Simulation summary

When ilmenite-type MnNiO₃ (under biaxial strain of +0.8% in the (0001) plane) is calculated with GGA-PBEsol, the magnetic moment per atom is 0.2 μB per atom. When unstrained MnNiO3 (R-3) is measured, the saturation moment per atom is 0.152 μB (0 K).

When rock-salt VN (space group Fm-3m) is calculated with GGA-PBE, the density of states within about 0.2 eV of the Fermi energy is 0.860 states/eV per atom and the avg. Fermi velocity v_F is 4.368 10⁵ m/s.

We ran MACE-MPA-0 (machine-learned potential) on monoclinic Ge₂SiN₄ (space group P2₁/m, No. 11) and found that its average volume per atom is 12 Å³ per atom.

We ran rVV10 on trigonal W₄SeTe₇ (space group P3m1, No. 156) and found that its formation enthalpy is 0.0 eV/atom.

When cubic titanium (space group Im-3m, No. 229) is calculated with MEAM (force field) (remark: doubtful: the cell is unstable against strain in DFT), the compression modulus is 114 GPa. Experimentally, it has a bulk modulus of 89.6 GPa (β, adiabatic, just above the α-β transformation temperature).

We ran GGA-PBEsol on In2Ga2AsSb3 (space group Imm2) (at 0.5 GPa) and found that its density of states within about 0.2 eV of the Fermi energy is 0.474 states/eV per atom.

We ran GGA-PBEsol on orthorhombic tantalum pentoxide (space group Cmmm, No. 65) (under biaxial strain of -0.8% in the (001) plane) and found that its unit-cell edge length a is 3.809 Å, its b is 12.90 Å, its unit-cell parameter c is 3.863 Å, its calculated density is 7.729 g/cm3, its ⟨d_NN⟩ is 1.923 Å and its shortest Ta–neighbor distance in the first coordination shell is 1.886 Å. When unstrained Ta2O5 (orthorhombic) is measured, the density is 8.02 g/cm³ (theoretical density).

When orthorhombic MnNiAlO₄ (space group Imma, No. 74) is calculated with PBE+U, the largest on-site spin moment is 4.280 μ_B.

We ran DFT-LDA on rhombohedral Y₂Sc₅N₇ (space group R-3m, No. 166) (under biaxial strain of -1.5% in the (0001) plane) and found that its computed band gap is 0.0 eV.

We ran PBE+D3(BJ) on cubic Li₂AuGe (space group F-43m, No. 216) and found that its lowest optical phonon frequency at Γ (imaginary shown as negative) is 137.2 cm-1.

We ran GFN1-xTB (tight binding) on B1 gallium nitride and found that its energy relative to the P63mc phase is 172.1 meV atom⁻¹.

When rhombohedral Cd₂Sn₂SSe₃ (space group R3m, No. 160) (under biaxial strain of +1% in the (10-10) plane) is calculated with DFT-LDA, the E_strained − E_unstrained is 1.126 meV atom⁻¹ and the average of the two in-plane principal stresses (tension taken as positive) is 0.876 GPa.

When γ-silver sulfide iodide is calculated with DFT-LDA, the average volume per atom is 21 Å³ per atom. Measurements on it find a volume of 23.27 Å³/atom (diffraction).

When trigonal ScGaN₂ (space group P-3m1, No. 164) is calculated with GW (G0W0 from PBEsol), the computed band gap is 1.4 eV.

When orthorhombic HfTi₄C₂N₃ (space group Imm2, No. 44) is calculated with GGA-PBE, the maximum first-shell bond length around titanium is 2.246 Å.

We ran PET-OMAD-S (machine-learned potential) on InBPAs (space group P3m1) (+1.6% biaxial strain in the (10-10) plane) and found that its E_strained − E_unstrained is 5.163 meV atom⁻¹ and its average of the two in-plane principal stresses (tension taken as positive) is 2.733 GPa.

We ran MACE-MPA-0 (machine-learned potential) on monoclinic GeCSi₂O₈ (space group C2, No. 5) and found that its compression modulus is 34 GPa.

When trigonal tin dioxide (space group P3₂21, No. 154) is calculated with HSEsol, the computed band gap is 3.3 eV. When SnO2 (rutile, P42/mnm) is measured, the band gap is 3.8 eV (powder, UV-vis-NIR diffuse reflectance).

We ran HSE on cubic BaZrO3 (space group Pm-3m) and found that its computed minimum direct band gap is 5.017 eV. Experiment gives it a smallest direct gap of 4.86 eV (cubic perovskite, UV-visible transmittance).

When a nanosheet of HfSeTe is calculated with r²SCAN, the VBM depth below vacuum is 5.0 eV.

When tetragonal Mg₂GeSiN₄ (space group I-4, No. 82) (at p = 5 GPa) is calculated with GGA-PBE, the computed minimum direct band gap is 3.568 eV.

When MnSnBi (space group Fmmm) is calculated with MACE-MPA-0 (machine-learned potential), the compression modulus is 52 GPa.

When rhombohedral AsRuO₃ (space group R3m, No. 160) (under biaxial strain of -0.8% in the (0001) plane) is calculated with DFT-LDA, the unit-cell edge length a is 5.487 Å, the unit-cell parameter c is 7.152 Å, the calculated density is 5.983 g/cm3, the ⟨d_NN⟩ is 1.882 Å, the shortest Ru–neighbor distance in the first coordination shell is 1.971 Å and the maximum first-shell bond length around ruthenium is 2.038 Å.

When ferroelectric lithium niobate (space group R3c, No. 161) is calculated with GGA-PBEsol, the average high-frequency dielectric constant is 5.483, the direction-averaged n(0) is 2.342 and the linear birefringence (e-ray index minus o-ray index) is -0.036. Experiment gives it an electronic permittivity of 4.5 (single crystal, at 1060 nm, square of refractive index at 1.06 um), a refractive index of 2.286 (trigonal, at 633 nm) and a size of the birefringence of 0.086 (single crystal, at 633 nm).